DFT results

formula; symmetry; case; method; V/N [Å3/atom]; experiment
Cs2InRhTe2Se2; R-3m; -; r2SCAN+rVV10; 30.4; -
Mn₃Ru₅OsSn₃; #156; -; r²SCAN; 15.0; -
AgAl₂₄O₃₆; #10; -; r²SCAN; 10.9; -
Zr₄NbMo₁₂SbO₄₈; #143; -; r2SCAN+rVV10; 15.1; -
ScBO₃; #63; -; r²SCAN; 9.5; ScBO3 (R-3c): volume 9.93 Å³/atom (diffraction)
Hf₃Pb₂CN; #160; -; r²SCAN; 19.1; -
Cu₃Cd₂In₃Si₄S₁₆; #81; -; r²SCAN; 22.5; -
K₄V₂O₇; #19; -; r²SCAN; 18.6; -
Y₃CoI₃; #214; without spin polarization; r2SCAN+rVV10; 30.1; -
Bi12In19IrO48; P1; -; r2SCANh; 14.6; -
KCuTiS₃; #63; -; r²SCAN; 20.1; -
4H-SnS₂; -; -; r2SCAN+rVV10; 23.1; -
Ti₃BN; #31; -; r²SCAN; 11.6; -
Hf₂B₃; #63; -; r²SCAN; 11.1; -
Bi2Se2S; R-3m; -; r2SCAN+rVV10; 28.1; -
C15 CuBe₂; -; -; r²SCAN; 8.8; -
BaAc₂O₄; #166; -; r²SCAN; 19.3; -
Cu₄NiGa₃Te₈; #3; -; r²SCAN; 26.5; -
Ba₇Sr₁₆MgFe₁₆N₃₂; #1; -; r²SCAN; 18.7; -
SnV₁₁S₁₆; #10; -; r²SCAN; 17.4; -
Mg₅Cd₂₄SnSe₃₀; #1; -; HSEsol; 27.8; -
MgAl2SiP4; Pc; -; r²SCAN; 20.8; -
L12 Ti₃Al; -; -; r²SCAN; 16.6; Ti3Al (P63/mmc): volume 16.72 Å³/atom (300 K, diffraction)
VW₂CoB₃; #63; -; r²SCAN; 9.8; -